DFT results

HSE06 hybrid DFT predicts that LiSnTe2 (space group C2/c, #15) has a calculated band gap of 0.00 eV.
HSE06 hybrid DFT predicts that Zr2ON2 (space group Ibca) has a calculated band gap of 2.73 eV.
r2SCAN meta-GGA predicts that LaNi2Zn5 (space group Immm) has a calculated band gap of 0.00 eV.
HSE06 hybrid DFT predicts that Y2HfO5 (space group Pnma) has a calculated band gap of 4.71 eV.
r2SCAN meta-GGA gives Cu2SiTe2Se (space group Cmc21) a calculated band gap of 0.48 eV.
r2SCANh predicts that Ca2TiO4 (space group P4122, #91) has a calculated band gap of 4.64 eV.
r2SCAN meta-GGA predicts that Ti5O (space group C2/c, #15) has a calculated band gap of 0.00 eV.
r2SCAN+rVV10 predicts that AgAlGeTe4 (space group I-4, #82) has a calculated band gap of 0.69 eV.
HSE06 hybrid DFT predicts that Sr3CuNb2O9 (space group C2/m, #12) has a calculated band gap of 3.92 eV.
HSE06 hybrid DFT gives zinc-blende AlP (space group F-43m) a calculated band gap of 2.28 eV. Experimentally, it has a band gap of 2.45 eV (300 K).
an optimally tuned hybrid with spin-orbit coupling predicts that ordered CuIn0.5Al0.5S2 (space group I-4, #82) has a calculated band gap of 2.31 eV.
HSE06 hybrid DFT predicts that scheelite-type calcium molybdenum oxide (space group I41/a, #88) has a calculated band gap of 4.89 eV. As measured, it has a band gap of 4.5 eV (tetragonal scheelite, single crystal, optical absorption).
HSE06 hybrid DFT gives Hg2SiSe4 (space group I-42m, #121) a calculated band gap of 1.56 eV.
DD-RSH-CAM with spin-orbit coupling gives fluorite cadmium difluoride (space group Fm-3m, #225) a calculated band gap of 8.41 eV. Measurements on it find a band gap of 8.0 eV (approximate value).
r2SCAN meta-GGA predicts that ZnAlPS (space group P3m1, #156) has a calculated band gap of 1.69 eV.
r2SCAN+rVV10 predicts that Dy3BiO4Cl4 (space group P4mm, #99) (remark: 4f levels left out) has a calculated band gap of 4.50 eV.
HSE06 hybrid DFT predicts that MgSnAs2 (space group P-4m2, #115) has a calculated band gap of 0.69 eV.
HSE06 hybrid DFT gives Bi2MgTe4 (space group R-3m, #166) a calculated band gap of 1.18 eV.
HSE06 hybrid DFT predicts that Zn3BeO4 (space group I-42m, #121) has a calculated band gap of 3.37 eV.
HSE06 hybrid DFT gives AgCdGaTe3 (space group Cm, #8) a calculated band gap of 0.71 eV.
HSE06 hybrid DFT gives Sc2TiO5 (space group Cmcm, #63) a calculated band gap of 4.92 eV.
HSE06+D3 predicts that MoTeSe (space group P-3m1, #164) has a calculated band gap of 0.66 eV.
an optimally tuned hybrid with spin-orbit coupling gives defect chalcopyrite zinc gallium telluride (space group I-4, #82) a calculated band gap of 1.77 eV. Experiment gives ZnGa2Te4 (I-4) a band gap of 1.35 eV (defect chalcopyrite, 298 K, structure uncertain).
HSE06 hybrid DFT predicts that ordered Mg0.5Hg0.5SiP2 (space group I-4, #82) has a calculated band gap of 2.20 eV.
HSE06 hybrid DFT predicts that LiP (space group P21/c) has a calculated band gap of 1.48 eV.
GW (G₀W₀@r2SCAN) gives monoclinic wolframite scandium orthoniobate (start: r²SCAN) a calculated band gap of 5.48 eV. Measurements on it find a band gap of 4.8 eV (monoclinic wolframite-type, powder, UV-vis diffuse reflectance).
HSE06 with spin-orbit coupling gives Tl8S3Cl2 (space group C2/m) a calculated band gap of 1.04 eV.
HSE06 hybrid DFT predicts that AgAlSnSe4 (space group I-4, #82) has a calculated band gap of 2.10 eV. As measured, AgAlSnSe4 (tetragonal) has a band gap of 1.85 eV.
DD-RSH-CAM with spin-orbit coupling predicts that ThSiO4 (space group P21/c) has a calculated band gap of 8.68 eV.
r2SCANh gives hexagonal Al4SiC4 a calculated band gap of 2.03 eV. As measured, it has a band gap of 2.5 eV (hexagonal wurtzite-type Al4SiC4, phase modulated spectroscopic ellipsometry).
r2SCAN meta-GGA predicts that Ti6C4As (space group P63/mmc, #194) has a calculated band gap of 0.00 eV.
DD-r2SCANH with spin-orbit coupling gives K3Cd2SbO6 (space group C2/m, #12) a calculated band gap of 4.68 eV.